GGA-PBEsol predicts that a B2 FeRh(110) slab (10.5 Å film) has a nearest-neighbor distance averaged over all atoms of 2.532 angstrom, a film thickness measured between the outermost atomic centers of 8.486 angstrom and a min. internuclear distance of 2.477 angstrom.
GGA-PBE gives a trigonal PtSeTe(112̄0) slab (P3m1) (3.9 Å film) a CBM depth below vacuum of 4.24 eV.
GGA-PBEsol gives a slab cut parallel to the (001) plane of Ag₂Al₂Cu (about 9 Å thick ({110} on the underlying tetragonal axes), with Au for the outermost Ag) an electron work function of 4.56 eV.
WC predicts that gallium at the iron position (GaFe) in a sheet of FeI₂ (under +0.5% of biaxial strain in its plane, 25% Ga) (remark: not the ground state; doubtful: the average over energy may be far from the value at the Fermi level itself, and can even change the other way) has a density of electronic states g(E) within roughly 0.4 eV on either side of the Fermi level of 0.835 states/eV per atom.
revPBE gives a fluorite-type Al₂Pt(111) slab (6.8 Å film) (remark: doubtful) a density of electronic states g(E) within roughly 0.2 eV on either side of the Fermi level of 0.420 states/eV per atom.
vdW-DF-cx gives a neutral tin-on-germanium antisite defect (SnGe) (site 5 of 6) in trigonal ordered Sn₀.₂₅Ge₀.₇₅ (P3m1) (32-atom cell, Ge-rich) (remark: doubtful: it includes the strain energy of another functional's geometry) an E_f of -0.14 eV.
GGA-PBE predicts that cubic Gd₃InN (Pm3̄m) has a total magnetic moment per atom of 4.28 Bohr magnetons per atom.
GGA-PBEsol gives alpha-NaS a theoretical density of 2.075 g/cm³, a nearest-neighbor distance averaged over all atoms of 2.502 angstrom, a cell parameter a of 7.599 angstrom, a unit-cell parameter c of 5.284 angstrom and an average nearest-neighbor distance for sulfur atoms of 2.138 angstrom. Measurements on it find a density of 2.01 g/cm³ (α, Na2O2 type) and a = 7.629, c = 5.394 Å (X-ray rotation and powder photographs).